DFT results

Formula	Symmetry	System	Theory	Remark	Result	measured
L10-ordered PdFe	-	-	LAK	not the ground state	DOS within ~0.4 eV of EF 0.871 states/eV per atom; maximum local spin moment 3.472 μ_B	ordered moment 3.01 μB (for Fe, extrapolated from room temperature to 0 K, by neutron diffraction)
tetragonal Mn3N2	I4/mmm	-	DFT-PBEsol	not the ground state	DOS within ~0.2 eV of EF 0.704 states/eV per atom; spin polarisation in the vicinity of the Fermi level -32.31 %; maximum local spin moment 2.721 μ_B	ordered moment 3.4 μB (for Mn, 11 K, neutron powder diffraction)
PbAl2ZrO6	R32	-	DFT-PBEsol	-	calculated smallest direct gap 2.797 eV	-
orthorhombic Ti2Pt3	Cmcm	-	BEEF-vdW	doubtful: it includes the strain energy of another functional's geometry	formation energy per atom -0.87 eV atom⁻¹	-
cubic NaCaCoH6	F-43m	-	DFT-HSE06	-	calculated density 2.523 g/cm^3; mean nearest-neighbour (NN) spacing 1.742 Å; lattice parameter a 6.959 Å; avg. NN distance at the Ca site (12 neighbors) 2.469 Å	-
monoclinic Cu2ZnSiSSe3	Cm	-	LC-ωPBE	-	calculated band gap 6.48 eV	-
tetragonal MgRuCo2C	P4/mmm	biaxial ε∥ = +1.5%, (001) plane	SevenNet-0 (machine-learned potential)	-	mean atomic volume 11.8 Å3/atom	-
trigonal Cu2SnBi	P-3m1	P-3m1 chemical order, 25% hetero-pairs	N12	doubtful: it includes the strain energy of another functional's geometry	formation energy per atom 0.01 eV atom⁻¹	-
tetragonal SrIr4P3	P4/mmm	-	MS-PBEl	-	formation energy per atom -0.61 eV atom⁻¹	-
trigonal Nb2ZrSeTe5	P3m1	biaxial ε∥ = +2.4%, (0001) plane	MGGAC	-	DOS within ~0.2 eV of EF 0.650 states/eV per atom	-
Ba2UCrO6	Fm-3m	-	DFT-HSE06	-	maximum local spin moment 2.808 μ_B	-
monoclinic AuGe4BiSb4	P2	at a pressure of 3 GPa	DFT-PBEsol	-	DOS within ~0.2 eV of EF 0.450 states/eV per atom	-